Computed values

## In1 O3 Sc1 in P6₃/mmc
r²SCAN results
remark: without LO-TO splitting
highest zone-center phonon frequency: 651 cm⁻¹

## Ag1 As1 Ca1 in Pnma
r²SCAN results
remark: without LO-TO splitting
highest zone-center phonon frequency: 231 cm⁻¹

## Rb2Cd(SeO3)2 in R-3m
r²SCAN results
remark: without LO-TO splitting
highest zone-center phonon frequency: 812 cm⁻¹

## Mn7SiO12 in I41/acd
r2SCAN+U results
remark: without LO-TO splitting
highest zone-center phonon frequency: 952 cm⁻¹

## Cu2O3 in Fdd2
r²SCAN results
remark: without LO-TO splitting
highest zone-center phonon frequency: 644 cm⁻¹

## C1 Mg1 N2 in P6₃/mmc
r²SCAN results
remark: without LO-TO splitting
highest zone-center phonon frequency: 2286 cm⁻¹

## K2GaB5O10·4H2O in C2221
r²SCAN results
remark: has imaginary modes; without LO-TO splitting
highest zone-center phonon frequency: 3780 cm⁻¹

## Co3 O8 Sr2 in P1̄
r2SCAN+U results
remark: without LO-TO splitting
highest zone-center phonon frequency: 679 cm⁻¹

## Al2 Pt5 Y1 in I4/mmm
r²SCAN results
remark: without LO-TO splitting
highest zone-center phonon frequency: 353 cm⁻¹

## F4 H1 O1 Rb1 Te1 in C2/c
r²SCAN results
remark: without LO-TO splitting
highest zone-center phonon frequency: 3392 cm⁻¹

## Ca1 Cr2 F10 in C2
r2SCAN+U results
remark: has imaginary modes; without LO-TO splitting
highest zone-center phonon frequency: 729 cm⁻¹

## B2 Ba1 S4 in R3̄c
r2SCAN+rVV10 results
remark: without LO-TO splitting
highest zone-center phonon frequency: 939 cm⁻¹

## Ca1 Ge1 O6 Se1 in P312
r²SCAN results
remark: without LO-TO splitting
highest zone-center phonon frequency: 740 cm⁻¹

## cubic KCaCl₃
r2SCAN+rVV10 results
remark: has imaginary modes; without LO-TO splitting
highest zone-center phonon frequency: 304 cm⁻¹

## h-MgO
r²SCAN results
remark: without LO-TO splitting
highest zone-center phonon frequency: 553 cm⁻¹
expt.: MgO (rocksalt, Fm-3m): highest zone-centre phonon = 401 cm⁻¹ (powder, IR absorption)

## La2ScTiS6 in P21/c
r²SCAN results
remark: without LO-TO splitting
highest zone-center phonon frequency: 359 cm⁻¹

## Rh1 Yb1 in Pm3̄m
r²SCAN results
remark: without LO-TO splitting
highest zone-center phonon frequency: 135 cm⁻¹

## Dy2OS2 in P21/c
r²SCAN results
remark: without LO-TO splitting
highest zone-center phonon frequency: 528 cm⁻¹

## Tm(SO4)(OH) in P21/c
r²SCAN results
remark: without LO-TO splitting
highest zone-center phonon frequency: 3754 cm⁻¹

## In1 Mo2 O8 Rb1 in P3̄m1
r²SCAN results
remark: has imaginary modes; without LO-TO splitting
highest zone-center phonon frequency: 984 cm⁻¹

## orthorhombic SrSnO3 in Pnma
r²SCAN results
remark: without LO-TO splitting
highest zone-center phonon frequency: 751 cm⁻¹

## Cu1 H1 O5 S1 Tl1 in P2₁/m
r2SCAN+rVV10 results
remark: without LO-TO splitting
highest zone-center phonon frequency: 3659 cm⁻¹

## Nd3BeCrS7 in P63
r²SCAN results
remark: without LO-TO splitting
highest zone-center phonon frequency: 533 cm⁻¹

## Cu2 Mn1 S4 Zn1 in I4̄2m
r²SCAN results
remark: without LO-TO splitting
highest zone-center phonon frequency: 343 cm⁻¹